Simulation summary

cubic ZnAuPdMg in #216
functional: DFT-LDA
remark: doubtful: it includes the strain energy of another functional's geometry
ΔHf: -0.5 eV/atom

monoclinic Al4Ga5InP6Sb4 in #8
functional: r2SCAN meta-GGA
ΔHf: -0.4 eV/atom

In3Ga3P2Sb2As2 in C2
functional: r2SCAN meta-GGA
ΔHf: -0.3 eV/atom

tetragonal Ga2ZnSe2S2 in #111
functional: SevenNet-l3i5 (machine-learned potential)
ΔHf: -0.7 eV/atom

orthorhombic Zn4HgSTe4 in #44
functional: r2SCAN meta-GGA
ΔHf: -0.5 eV/atom

trigonal Co2HfP2 in #164
functional: vdW-DF-cx
remark: doubtful: it includes the strain energy of another functional's geometry
ΔHf: -0.9 eV/atom

monoclinic Pb2Sn2Zn2Ba3 in #8
functional: PET-OMAD-S (machine-learned potential)
ΔHf: -0.5 eV/atom

hexagonal InPdPtLa in #187
functional: optB88-vdW
remark: doubtful: it includes the strain energy of another functional's geometry
ΔHf: -0.9 eV/atom

monoclinic AgCuK4Sb2 in #12
functional: SOGGA
ΔHf: -0.3 eV/atom

Ca2V2O7 in C2/m
functional: r²SCAN+D3(BJ)
ΔHf: -3.0 eV/atom
measured: Ca2V2O7 (P-1): formation enthalpy = -3083 kJ/mol (298 K, Kubaschewski's thermochemical tables)

rhombohedral Cd3BeS2Te2 in #160
functional: DFT (PBEsol)
ΔHf: -0.5 eV/atom

rhombohedral GaPdO2 in #166
functional: MACE-MPA-0 (machine-learned potential)
ΔHf: -1.3 eV/atom

monoclinic BiIn6Sb2Se3 in #12
functional: BLYP
remark: doubtful: it includes the strain energy of another functional's geometry
ΔHf: -0.1 eV/atom

triclinic Cu4Ge2Te5Se in #1
functional: r2SCAN meta-GGA
ΔHf: -0.1 eV/atom

TaAlCoCu3 in R3m
functional: DFT (PBEsol)
ΔHf: -0.1 eV/atom

tetragonal AlRu2Mo in #123
functional: r²SCAN+SOC
remark: doubtful: it includes the strain energy of another functional's geometry
ΔHf: -0.4 eV/atom

tetragonal Sn4AuCo in #123
functional: HSE06 hybrid DFT
remark: doubtful: it includes the strain energy of another functional's geometry
ΔHf: 0.1 eV/atom

tetragonal Al6Sr in #123
functional: HSE06 hybrid DFT
remark: doubtful: it includes the strain energy of another functional's geometry
ΔHf: -0.1 eV/atom

monoclinic Lu2Ge2O7 (lutetium pyrogermanate) in #12
functional: SevenNet-0 (machine-learned potential)
ΔHf: -2.7 eV/atom

MgAuZn2 in I-4m2
functional: PET-MAD-S 1.6 (machine-learned potential)
ΔHf: -0.3 eV/atom

trigonal BiGaRbH in #156
functional: PBEsol+D3(BJ)
remark: doubtful: it includes the strain energy of another functional's geometry
ΔHf: -0.3 eV/atom

tetragonal AlNiRu2TiSi in #107
functional: BEEF-vdW
remark: doubtful: it includes the strain energy of another functional's geometry
ΔHf: -0.6 eV/atom

tetragonal PtTi3O in #140
functional: HSE06 hybrid DFT
ΔHf: -1.6 eV/atom

Ba2SrV2O8 in R-3m
functional: MS0
remark: doubtful: it includes the strain energy of another functional's geometry
ΔHf: -3.0 eV/atom

monoclinic PdP2S6 in #5, isolated sheet, layer count 1
functional: DFT-LDA
remark: doubtful: it includes the strain energy of another functional's geometry
ΔHf: -0.3 eV/atom

monoclinic Cu4Sr4Si3Ge5 in #8
functional: HSE06 hybrid DFT
remark: doubtful: it includes the strain energy of another functional's geometry
ΔHf: -0.4 eV/atom

triclinic Ni10NbTa in #2
functional: DFT (PBEsol)
ΔHf: -0.2 eV/atom

trigonal Pb3SSe2 in #164
functional: LAK
remark: doubtful: it includes the strain energy of another functional's geometry
ΔHf: -0.7 eV/atom

monoclinic Ti3Co2Ge4 in #12
functional: r²SCAN+rVV10
remark: doubtful: it includes the strain energy of another functional's geometry
ΔHf: -0.5 eV/atom

SnGe in Pmma
functional: DFT-LDA
ΔHf: 0.1 eV/atom

trigonal TiZr2Se6 in #162
functional: rev-vdW-DF2
remark: doubtful: it includes the strain energy of another functional's geometry
ΔHf: -1.3 eV/atom

hexagonal GaPt2La in #194
functional: r2SCAN meta-GGA
ΔHf: -1.1 eV/atom